{"formula": "L10 PtNi", "xc": "rSCAN", "net moment [μB/atom]": 0.64, "experiment": "Ni0.5Pt0.5 (alloy, Fm-3m): saturation moment per atom = 0.22 μB (average moment per atom)"}
{"formula": "GeCu2O4", "sg": "#15", "case": "uniaxial strain ε = +2.4% along [100]", "xc": "r²SCAN", "net moment [μB/atom]": 0.00}
{"formula": "RuNi8", "sg": "I4/mmm", "xc": "r²SCAN", "net moment [μB/atom]": 0.86}
{"formula": "gadolinium disilicate", "sg": "#12", "case": "-0.75% (100) biaxial strain", "xc": "r2SCAN+SOC", "net moment [μB/atom]": 1.27}
{"formula": "VMgI4", "sg": "#166", "case": "uniaxial strain ε = +3.6% along [11-20]", "xc": "r2SCAN+D3(BJ)", "net moment [μB/atom]": 0.50}
{"formula": "GaPt2Fe2", "sg": "#12", "xc": "GGA-PBEsol", "net moment [μB/atom]": 1.12}
{"formula": "Fe2MnSi", "sg": "#225", "case": "uniaxial strain ε = +0.75% along [001]", "xc": "r²SCAN", "net moment [μB/atom]": 0.75, "experiment": "unstrained Fe2MnSi (Fm-3m): saturation moment per atom = 0.575 μB (saturation magnetization)"}
{"formula": "FeLiF6", "sg": "#148", "xc": "DD-PBE0", "net moment [μB/atom]": 0.38}